Computed values

formula & symmetry & system & functional & remark & result & expt. \\
\hline
Li$_{2}$NbVF$_{6}$ (lithium niobium vanadium fluoride) & R3 & - & PBEsol & doubtful & m$_{h}$* (harmonic average over directions) 2.761 m_e & - \\
4H-SiC & - & +2.4% equibiaxial strain in (0001) & Tersoff (force field) & - & volume per atom 11 Å3/atom & unstrained SiC (27-layer polytype, R3m): volume 10.34 Å³/atom (diffraction) \\
HfZr$_{2}$TaSe$_{8}$ (hafnium zirconium tantalum selenide) & C2/m & +2.4% shear deformation between [001] and [010] & r²SCAN+D3(BJ) & - & nearest-neighbor distance averaged over all atoms 2.642 Å; shortest Zr–neighbor distance in the first coordination shell 2.663 Å; maximum distance from Zr to its first-shell neighbors 2.680 Å & - \\
W2SO9 & Cmmm & at 1.5 GPa & BLYP & - & D(E) averaged from about 0.4 eV below to about 0.4 eV above E$_{F}$ 0.253 states/eV per atom & - \\
Hf$_{4}$C$_{3}$Si & P6$_{3}$/mmc & in the unit cell of Ta$_{4}$C$_{3}$Si & r²SCAN+SOC & - & theoretical band gap 0.0 eV & - \\
B20 CoSi & P2$_{1}$3 & -1.5% equibiaxial strain in (001) & PBEsol & - & volume per atom 10 Å3/atom & - \\
MoGa$_{2}$B$_{2}$ (molybdenum gallium boride) & Imm2 & in the unit cell of MoAl$_{2}$B$_{2}$ & PBEsol & doubtful & D(E) averaged from about 0.2 eV below to about 0.2 eV above E$_{F}$ 0.052 states/eV per atom & - \\
MnO (manganese oxide) & I$\bar{4}$m2 & under biaxial strain of +1.5% in the (001) plane, other dimensions fixed & PBE+U & - & largest single-site spin moment (m$_{max}$) 4.447 μ_B & unstrained MnO (Fm-3m): ordered moment 4.58 μB (for Mn) \\
Sn3HfF10 & Pmmm & - & PBE & - & volume per atom 14 Å3/atom & - \\
ordered CdS$_{0.5}$Te$_{0.5}$ & P3m1 & +1.5% equibiaxial strain in (0001) & MACE-MPA-0 (machine-learned potential) & - & softest optical mode frequency at q = 0 (negative if unstable) 35.25 cm^-1 & - \\
tetragonal Bi$_{2}$Pd & - & - & PBEsol & - & C$_{44}$ 16.80 GPa; Poisson's ratio (Voigt–Reuss–Hill average) 0.365; longitudinal wave velocity of the polycrystalline aggregate 2.784 km s⁻¹; transverse elastic wave velocity in the polycrystal 1.284 km s⁻¹; elastic Debye temperature θ$_{D}$ 149.1 K & Debye temperature 138 K (tetragonal beta phase, single crystal, calorimetric, relaxation calorimetry) \\
cubic Li$_{3}$Bi & - & - & PBE+D3(BJ) & without LO-TO splitting & highest Γ-point phonon frequency 372 cm^-1 & - \\
MgCdCu2O4 & P4mm & at 2.5 GPa & LAK & - & theoretical band gap 0.0 eV & - \\
SnGeSi2O8 & Imm2 & - & PBEsol & - & electron effective mass m* 0.30 m_e & - \\
Al2PSb & R3m & - & PBE+D3 & - & theoretical E$_{g}$ (direct) 0.372 eV & - \\
TiSiC$_{2}$ & Cm & -1.2% equibiaxial strain in (001) & PBE & doubtful & electron effective mass m* 1.64 m_e & - \\
Hf$_{3}$Zr$_{4}$N$_{7}$ (hafnium zirconium nitride) & Immm & - & PBE & - & theoretical band gap 0.0 eV & - \\
NbVW$_{2}$ intermetallic & P2/m & ordered P2/m structure with 75% unlike-atom pairs & PBE & - & D(E) averaged from about 0.4 eV below to about 0.4 eV above E$_{F}$ 0.791 states/eV per atom; ΔE relative to the P2/m ordered structure (50% unlike pairs) -3.320 meV/atom & - \\
ordered RuGe$_{0.25}$Si$_{0.75}$ & R3 & +2% equibiaxial strain in (0001) & HSE06@PBE & doubtful: the step to a band edge, which was taken from another method's bands, may not hold here & theoretical band gap 0.2 eV & - \\
ordered Mg$_{0.5}$Zn$_{0.5}$O & C2/m & - & r2SCAN & - & density 5.314 g/cm³; nearest-neighbor distance averaged over all atoms 2.107 Å; cell parameter a 5.196 Å; lattice constant b 3.002 Å; c-axis lattice parameter 5.174 Å; lattice parameter β (conventional cell) 109.6 deg & - \\
GaSe (gallium selenide) & - & nanosheet, uniaxial strain of +1.5% in the sheet plane, transverse to the shortest primitive vector & r²SCAN+D3(BJ)-ATM & - & energy relative to the unstrained structure 1.669 meV/atom; σ$_{2D}$ (uniaxial, tensile positive) 1.157 N/m & - \\
SrSc$_{2}$SnO$_{6}$ (strontium scandium tin oxide) & R32 & - & SevenNet-0 (machine-learned potential) & - & ΔE$_{f}$ -2.7 eV atom⁻¹ & - \\
Bi$_{4}$O$_{4}$TeSe & Cmmm & uniaxially strained by -1% along [010] & PBE & doubtful: the gap is so narrow that the bands may be crossed or inverted & theoretical E$_{g}$ (direct) 1.073 eV & - \\
CrN (chromium nitride) & I4/mmm & - & PBEsol & - & cell parameter a 2.884 Å; c-axis lattice parameter 4.059 Å; density 6.492 g/cm³; nearest-neighbor distance averaged over all atoms 2.030 Å; shortest Cr–neighbor distance in the first coordination shell 2.030 Å; maximum distance from Cr to its first-shell neighbors 2.039 Å & CrN (NaCl type, Fm-3m): density 6.1 g/cm³ (X-ray density, X-ray powder diffraction) \\